Simulation summary

Q: What does hybrid DFT (HSE06) give for a S_{As} center in AlB₂PAs₂ (space group No. 44) (1 in 18)?
A: The calculated maximum gap around the Fermi energy is 1.233 eV and the calculated occupied-unoccupied gap is 0.000 eV.

Task: estimate the hybrid DFT (HSE06) result for an Al_{Mg} center in ZrMgO₃ (space group No. 148) (1 in 8).
Answer: calculated maximum gap around the Fermi energy 4.598 eV, calculated occupied-unoccupied gap 1.510 eV, M_tot per cell 1 μB and max. atomic spin moment m_s 0.170 μB

Q: What does GW (G0W0@r²SCAN) give for FeRbS₂ (space group No. 12)?
A: The calculated maximum gap around the Fermi energy is 2.937 eV and the calculated occupied-unoccupied gap is 2.937 eV.

Task: estimate the hybrid DFT (HSE06) result for an In_{Sn} center (next to 3 Mg and 6 Yb) in SnMgYb (space group No. 157) (1 in 9) (remark: 4f levels left out).
Answer: calculated maximum gap around the Fermi energy 0.270 eV and calculated occupied-unoccupied gap 0.000 eV

Task: estimate the DFT (LDA) result for Br substituting for S in a sheet of YSI (1 in 12).
Answer: calculated maximum gap around the Fermi energy 2.471 eV and calculated occupied-unoccupied gap 0.000 eV

Task: estimate the hybrid DFT (HSE06) result for a Sr_{Ac}[0] center in Ac₂SrS₂H₄ (space group No. 139) (45-atom cell).
Answer: calculated maximum gap around the Fermi energy 2.227 eV and calculated occupied-unoccupied gap 0.000 eV

Q: What does HSE12s+SOC give for a Neᵢ[0] center in BiTa₃K₄O₁₂ (space group No. 229) (40-atom cell)?
A: The calculated maximum gap around the Fermi energy is 2.574 eV and the calculated occupied-unoccupied gap is 2.574 eV.

Q: What does DFT-PBEsol give for a V_{Se}[0] center (next to 1 Cd, 1 Hg and 2 Pb) in Hg₂Cd₂PbSe₅ (space group No. 1) (30-atom cell)?
A: The calculated maximum gap around the Fermi energy is 0.321 eV and the calculated occupied-unoccupied gap is 0.321 eV.

Q: What does DD-RSH-CAM give for SrH₄N₂ (space group No. 70)?
A: The calculated maximum gap around the Fermi energy is 5.678 eV and the calculated occupied-unoccupied gap is 5.678 eV.

Task: estimate the hybrid DFT (HSE06) result for a P_{Se} center in CrCsSe₂ (space group No. 166) (1 in 14) (remark: doubtful).
Answer: calculated maximum gap around the Fermi energy 0.704 eV

Q: What does DFT (r2SCAN) give for ordered MgSe₀.₂₅Te₀.₇₅ (space group No. 160)?
A: The calculated maximum gap around the Fermi energy is 2.578 eV and the calculated occupied-unoccupied gap is 2.578 eV.

Q: What does hybrid DFT (HSE06) give for α-quartz SiO₂ (space group No. 154)?
A: The calculated maximum gap around the Fermi energy is 7.697 eV and the calculated occupied-unoccupied gap is 7.697 eV.
When it is measured, the band gap is 9.0 eV (quartz, approximate).

Q: What does HISS give for an Ir_{Be} center in B3 BeS (1 in 27)?
A: The calculated maximum gap around the Fermi energy is 2.074 eV, the calculated occupied-unoccupied gap is 2.074 eV, the M_tot per cell is 3 μB and the max. atomic spin moment m_s is 1.584 μB.
In experiments on undoped BeS (F-43m), the band gap is 5.5 eV.

Q: What does B1WC give for MgGeP₂ (space group No. 115)?
A: The calculated maximum gap around the Fermi energy is 1.079 eV and the calculated occupied-unoccupied gap is 1.079 eV.
As measured, MgGeP2 (sphalerite, F-43m) has a band gap of 2.0 eV.

Q: What does hybrid DFT (HSE06) give for a C_{N} center (3-fold site) in KH₈N₃ (space group No. 20) (1 in 18)?
A: The calculated maximum gap around the Fermi energy is 2.402 eV, the calculated occupied-unoccupied gap is 2.402 eV, the M_tot per cell is 1 μB and the max. atomic spin moment m_s is 0.214 μB.

Task: estimate the DFT (r2SCAN) result for a Ca_{Mg} center in SnMgSb₂ (space group No. 122) (1 in 10).
Answer: calculated maximum gap around the Fermi energy 0.760 eV and calculated occupied-unoccupied gap 0.760 eV

Task: estimate the hybrid DFT (HSE06) result for α-B (space group R-3m).
Answer: calculated maximum gap around the Fermi energy 2.031 eV and calculated occupied-unoccupied gap 2.031 eV
Measurements on B (β-rhombohedral, R-3m) find a band gap of 1.56 eV.

Q: What does DFT (r2SCAN) give for Sr substituting for Ca in a sheet of CaHI (25% Sr)?
A: The calculated maximum gap around the Fermi energy is 4.305 eV and the calculated occupied-unoccupied gap is 4.305 eV.

Task: estimate the r²SCAN+SOC result for a Cd_{Ag} center in AgLa₂P₂O (space group No. 12) (1 in 6).
Answer: calculated maximum gap around the Fermi energy 0.381 eV and calculated occupied-unoccupied gap 0.000 eV

Q: What does TASK give for Pb substituting for Si (site 2 of 2) in MgBeSi2P4 (space group I-4) (1 in 10)?
A: The calculated maximum gap around the Fermi energy is 1.724 eV and the calculated occupied-unoccupied gap is 1.724 eV.

Task: estimate the DFT (r2SCAN) result for a Hg_{Mg}[0] center in Hg₂MgSTe₂ (space group No. 8) (36-atom cell).
Answer: calculated maximum gap around the Fermi energy 0.315 eV and calculated occupied-unoccupied gap 0.315 eV

Q: What does hybrid DFT (HSE06) give for an Ag_{Mg} center in chalcopyrite MgSiP₂ (1 in 10)?
A: The calculated maximum gap around the Fermi energy is 1.417 eV and the calculated occupied-unoccupied gap is 0.000 eV.
When undoped MgSiP2 (chalcopyrite, I-42d) is measured, the band gap is 2.34 eV (UV-vis-NIR transmittance).

Q: What does hybrid DFT (HSE06) give for a neutral Se-on-S antisite (site 5 of 5) in Pb5SnS5Se (space group Pm) (24-atom cell)?
A: The calculated maximum gap around the Fermi energy is 0.476 eV and the calculated occupied-unoccupied gap is 0.476 eV.

Task: estimate the hybrid DFT (HSE06) result for a vanadium-for-germanium substitution in α-quartz GeO₂ (1 in 9).
Answer: calculated maximum gap around the Fermi energy 2.867 eV, calculated occupied-unoccupied gap 2.867 eV, M_tot per cell 1 μB and max. atomic spin moment m_s 0.794 μB
Measurements on undoped GeO2 (hexagonal, quartz type, P3121) find a band gap of 6.6 eV.

Q: What does r²SCAN+D3(BJ) give for a vanadium-for-zirconium substitution in ZrS₃ (space group No. 11) (1 in 8)?
A: The calculated maximum gap around the Fermi energy is 1.196 eV and the calculated occupied-unoccupied gap is 1.196 eV.
Measurements on undoped ZrS3 (monoclinic, P21/m) find an optical gap of 2.17 eV (single crystal, optical transmission).

Q: What does optB88-vdW give for AgNCO (space group P21/m)?
A: The calculated maximum gap around the Fermi energy is 3.054 eV and the calculated occupied-unoccupied gap is 3.054 eV.

Q: What does r²SCANh give for a P_{Ga} center in chalcopyrite GaAgTe₂ (1 in 8)?
A: The calculated maximum gap around the Fermi energy is 1.044 eV and the calculated occupied-unoccupied gap is 1.044 eV.
Measurements on undoped GaAgTe2 (I-42d) find a band gap of 1.36 eV.

Q: What does hybrid DFT (HSE06) give for a Pb_{Sn} center in SnZrS₃Se (space group No. 44) (1 in 4)?
A: The calculated maximum gap around the Fermi energy is 0.504 eV and the calculated occupied-unoccupied gap is 0.504 eV.

Task: estimate the r²SCAN+rVV10 result for a P_{O} center (3-fold site) in sodalite-type Al₆Ca₄O₁₃ (1 in 26).
Answer: calculated maximum gap around the Fermi energy 1.818 eV and calculated occupied-unoccupied gap 1.818 eV

Q: What does sX-LDA give for double perovskite Sr2AlTaO6 (space group Fm-3m)?
A: The calculated maximum gap around the Fermi energy is 4.788 eV and the calculated occupied-unoccupied gap is 4.788 eV.

Task: estimate the DFT (r2SCAN) result for a V_{Se}[0] center (next to 1 Ag, 2 Bi and 3 Sr) in BiAgSrSe₃ (space group No. 11) (24-atom cell).
Answer: calculated maximum gap around the Fermi energy 1.371 eV and calculated occupied-unoccupied gap 1.371 eV

Task: estimate the DFT-PBEsol result for a Na_{Mg} center in karrooite (Ti₂MgO₅) (space group No. 63) (1 in 6) (remark: doubtful: the moment doesn't fit the electron count, so bands are partly filled on this k-mesh).
Answer: calculated maximum gap around the Fermi energy 2.827 eV and calculated occupied-unoccupied gap 0.000 eV
Experiment gives undoped Ti2MgO5 (pseudobrookite, Cmcm) a band gap of 3.4 eV.